DFT results

When ZrV₂H₃ (R3̄m, #166) (compare: mixture) is calculated with DFT (LDA), the volume V calculated within the local density approximation (LDA) is 9.17 Å3/atom and the E_form calculated within the LDA is -0.435 eV atom⁻¹. When Y2Pd6B (P4/mmm) (compare: structure) is calculated with DFT (LDA), the volume V calculated within the local density approximation (LDA) is 15.45 Å3/atom and the E_form calculated within the LDA is -0.822 eV atom⁻¹. When Tc₂AlSi₂ (I4/mmm, #139) (compare: mixture) is calculated with DFT (LDA), the volume V calculated within the local density approximation (LDA) is 12.88 Å3/atom, the E_form calculated within the LDA is -0.636 eV atom⁻¹ and the largest atomic magnetic moment in the local density approximation is 0.00 μ_B. We ran DFT (LDA) on MgAg₄ (I4/m, #87) (compare: elements) and found that its volume V calculated within the local density approximation (LDA) is 16.23 Å3/atom and its E_form calculated within the LDA is -0.155 eV atom⁻¹. We ran DFT (LDA) on Lu2Ge2O7 (P41212) (compare: structure) and found that its volume V calculated within the local density approximation (LDA) is 12.14 Å3/atom and its E_form calculated within the LDA is -2.905 eV atom⁻¹. Experimentally, it has a volume of 12.57 Å³/atom (diffraction). We ran DFT (LDA) on LaRu₂P₂ (I4/mmm, #139) (compare: elements) and found that its volume V calculated within the local density approximation (LDA) is 16.75 Å3/atom and its E_form calculated within the LDA is -1.098 eV atom⁻¹. When RbKSn₄ (Cm, #8) (compare: mixture) is calculated with DFT (LDA), the volume V calculated within the local density approximation (LDA) is 31.89 Å3/atom and the E_form calculated within the LDA is -0.246 eV atom⁻¹. When LuMg₂Ga₂ (I4/mmm, #139) (compare: mixture) is calculated with DFT (LDA), the volume V calculated within the local density approximation (LDA) is 19.42 Å3/atom and the E_form calculated within the LDA is -0.323 eV atom⁻¹. When BaAgH (Cmcm, #63) (compare: mixture) is calculated with DFT (LDA), the volume V calculated within the local density approximation (LDA) is 21.84 Å3/atom and the E_form calculated within the LDA is -0.364 eV atom⁻¹. When Lu₆(BO₃)₄(CO₃)₂(C₂O₄) (P2₁/c, #14) (compare: mixture) is calculated with DFT (LDA), the volume V calculated within the local density approximation (LDA) is 11.74 Å3/atom and the E_form calculated within the LDA is -2.876 eV atom⁻¹. When KTl₂ (Fd3̄m, #227) (compare: structure) is calculated with DFT (LDA), the volume V calculated within the local density approximation (LDA) is 31.05 Å3/atom and the E_form calculated within the LDA is -0.119 eV atom⁻¹. We ran DFT (LDA) on Mo₅NiGe₂ (I4/mcm, #140) (compare: mixture) and found that its volume V calculated within the local density approximation (LDA) is 14.02 Å3/atom and its E_form calculated within the LDA is -0.152 eV atom⁻¹.